Calculated properties

| compound | space group | case | theory | remark | result | measured |
|---|---|---|---|---|---|---|
| rubidium metaphosphate | P2_1/c | - | PBEsol | - | E_f -2.3 eV per atom | formation enthalpy = -1237 kJ/mol (298.15 K, National Bureau of Standards evaluation of decomposition pressures) |
| Mg2PdBi | P4/mmm | substitutional Ag impurity at the Mg site (AgMg), 1 of 16 replaced | r²SCAN+SOC | - | DOS near EF (about ±0.4 eV) 0.340 states/eV per atom | - |
| RbCaH3 | Pm-3m | Y substituting for Ca, 1 in 8 | LAK | doubtful: it includes the strain energy of another functional's geometry | substitution energy E_sub 0.9 eV | - |
| Ge2SnTe4 | C2/m | - | HSE06 | - | computed E_gap 0.0 eV | - |
| Ti2PdIn | P4/mmm | neutral Pd vacancy (VPd), simulation box of 32 atoms | HSE06 | - | DOS near EF (about ±0.4 eV) 0.867 states/eV per atom | - |
| SnCo3Ge2 | P6/mmm | neutral antisite Co on the Sn sublattice (CoSn), simulation box of 36 atoms | optB86b-vdW | - | DOS near EF (about ±0.4 eV) 0.686 states/eV per atom; degree of spin polarisation around EF -8.34 %; net magnetic moment of the simulation cell (spin only) 4.054 μ_B; maximum local spin moment 2.149 μ_B | - |
| Hf3Se2 | I4/mmm | sheet, layer count 1 | MS0 | doubtful | vacuum work function 3.9 eV | - |
| (110) Y8RuCu2 surface | C2/m | slab thickness = 9.6 Å | WC | doubtful: it includes the strain energy of another functional's geometry | γ_surf 1.3 J m⁻² | - |
| (100) CsLiI2 surface | P4/nmm | slab thickness = 11.0 Å | r2SCAN | - | γ_surf 0.1 J m⁻² | - |
| AuCu2Zn | Pmmm | - | MVS | - | DOS near EF (about ±0.2 eV) 0.258 states/eV per atom; average Fermi velocity 10.74 10⁵ m/s | - |
| Ti2Co3Al3 | P4mm | neutral Co vacancy (VCo) (next to 2 Al, 6 Co and 4 Ti), simulation box of 32 atoms | PBEsol | - | DOS near EF (about ±0.4 eV) 0.680 states/eV per atom | - |
| MgNb2Ir3 | P4/mmm | - | LDA | doubtful: it includes the strain energy of another functional's geometry | E_f -0.5 eV per atom | - |
| CeOsSi3 | I4mm | - | r2SCAN | - | unit cell dimension a 4.194 Å; unit cell dimension c 9.981 Å | - |
| Ba3Nb2S7 | I4/mmm | - | HSE06 | - | DOS near EF (about ±0.4 eV) 0.223 states/eV per atom | - |
| BaV3O8 | P2_1/m | substitutional S impurity at the O site (S_O) (site 3 of 6), 1 of 32 replaced | HSE12 | - | computed HOMO-LUMO gap 3.442 eV; net magnetic moment of the simulation cell (spin only) 4 μ_B; maximum local spin moment 0.781 μ_B | - |
| ZnVAlO4 | Imma | Ti substituting for V, 1 in 4 | r2SCAN | - | unit cell dimension a 5.771 Å; lattice constant b 5.807 Å; unit cell dimension c 8.412 Å; mean dopant–neighbour distance over the 6 closest atoms 1.983 Å; ΔV/V (per-atom volumes) 0.337 % | - |